{"formula": "WSSe", "sg": "R3m", "case": "+0.75% biaxial strain in the (0001) plane", "xc": "PBE+D3(BJ)", "average volume per atom [Å3/atom]": 19}
{"formula": "Ga3AlN2As2", "sg": "Cm", "xc": "DFT-PBE", "average volume per atom [Å3/atom]": 17}
{"formula": "2H-tungsten(IV) selenide", "case": "+1.2% biaxial strain in the (0001) plane", "xc": "GFN1-xTB (tight binding)", "average volume per atom [Å3/atom]": 19, "expt.": "unstrained WSe2 (P63/mmc): volume = 20.26 Å³/atom (diffraction)"}
{"formula": "SiCO4", "sg": "Cmmm", "case": "at 20 GPa", "xc": "DFT (LDA)", "average volume per atom [Å3/atom]": 6}
{"formula": "Ge3Si5", "sg": "Pmm2", "case": "+4.5% biaxial strain in the (001) plane", "xc": "GFN1-xTB (tight binding)", "average volume per atom [Å3/atom]": 24}
{"formula": "Cd2Zn3S4Se", "sg": "R3m", "xc": "DFT-r2SCAN", "average volume per atom [Å3/atom]": 22}
{"formula": "FePt3", "sg": "P4/mmm", "case": "-0.8% uniaxial strain along [001]", "xc": "DFT-PBEsol", "average volume per atom [Å3/atom]": 14, "expt.": "unstrained FePt3 (Pm-3m): volume = 14.42 Å³/atom (diffraction)"}
{"formula": "selenium disulphide", "sg": "C2", "xc": "DFT (LDA)", "average volume per atom [Å3/atom]": 21}